Computed values

1. rock-salt yttrium monoselenide: PW91 average volume per atom 24 Å³ per atom [measured: volume = 23.19 Å³/atom (diffraction)]
2. NbMoV2O8 (space group Pmmm), -1.6% biaxial strain in the (001) plane: GGA-PBE net magnetization 0.3 μB per atom
3. K2SiO3 (space group Cmc21): HSE06@PBE theoretical minimum direct band gap 5.681 eV
4. L12 Ag₃In: GGA-PBE (remark: doubtful) density of states N(E) averaged over approximately EF ± 0.2 eV 0.315 states/eV per atom
5. Zn₂SSe (space group P3m1), +1% biaxial strain parallel to (112̄0): GGA-PBEsol orientationally averaged effective hole mass (harmonic average) 0.335 mₑ, strain energy 1.363 meV/atom, mean biaxial stress (tension positive) 1.266 GPa
6. Hf₂Ta₃C₅ (space group C2/m): LDA (VWN) theoretical bandgap 0.0 eV
7. MnCo₄Ni₃ (space group P4̄m2), +1.6% biaxial strain parallel to (100): RPBE net magnetization 1.4 μB per atom
8. Si₂CGe (space group I4̄2d), (001)-plane biaxial strain: +2%, cell clamped out of plane: r²SCAN mean nearest-neighbour distance 2.077 Å, minimum first-shell coordination distance d_min of C 1.975 Å, longest C bond length in the first coordination shell 1.975 Å